DFT-HSE06 gives cubic BaRaPo$_{2}$ (Fd$\bar{3}$m, cubic) a calculated smallest valence-to-conduction band separation at the same k-point of 2.23 eV.
DFT-r2SCAN gives orthorhombic VUKO$_{6}$ (Cmme, orthorhombic) a V/N of 19.8 Å³/atom. Experimentally, VUKO6 (P21/c) has a volume of 15.65 Å³/atom (diffraction).
r²SCAN+rVV10 gives rhombohedral EuSiF$_{6}$ (R$\bar{3}$, rhombohedral) a formation enthalpy of -3.75 eV atom⁻¹.
DD-RSH-CAM gives monoclinic MgS$_{2}$O$_{7}$ (P2$_{1}$, monoclinic) a calculated DD-RSH-CAM direct–fundamental gap difference E$_{g}$,dir − E$_{g}$ of 0.00 eV.